Computed values

At the PET-OMat-S (machine-learned potential) level, ordered LaSn₀.₂₅Ge₀.₇₅ in Cm (remark: without LO-TO splitting) shows a highest Γ-point phonon frequency of 162 cm⁻¹.
At the r2SCAN level, ordered Sc₀.₅Al₀.₅N in P3m1 (under an applied pressure of 2.5 GPa) (remark: without LO-TO splitting) shows a highest Γ-point phonon frequency of 699 cm⁻¹.
At the PBEsol level, In₃MgBa₂ in Cm (-0.75% biaxial strain parallel to (001)) (remark: without LO-TO splitting) shows a highest Γ-point phonon frequency of 220 cm⁻¹.
At the HSE06 level, AlPt₂TiCa in I4̄m2 (remark: without LO-TO splitting) shows a highest Γ-point phonon frequency of 333 cm⁻¹.
At the MACE-MPA-0 (machine-learned potential) level, TlLiSSe in I2₁2₁2₁ (remark: without LO-TO splitting) shows a highest Γ-point phonon frequency of 335 cm⁻¹.
At the HSE06 level, ordered Rb₀.₅Na₀.₅Br in R3̄m (remark: without LO-TO splitting) shows a highest Γ-point phonon frequency of 147 cm⁻¹.
At the LDA level, RbCl2F in P4/mmm (-0.5% uniaxial strain along [100]) (remark: without LO-TO splitting) shows a highest Γ-point phonon frequency of 452 cm⁻¹.
Experiment gives unstrained MgCO3 (R-3c) a highest zone-centre phonon of 1446 cm⁻¹ (single crystal, Raman). At the r2SCAN level, magnesite (magnesium carbonate) in R3̄c (-3% [11̄00] uniaxial strain) (remark: without LO-TO splitting) shows a highest Γ-point phonon frequency of 1476 cm⁻¹.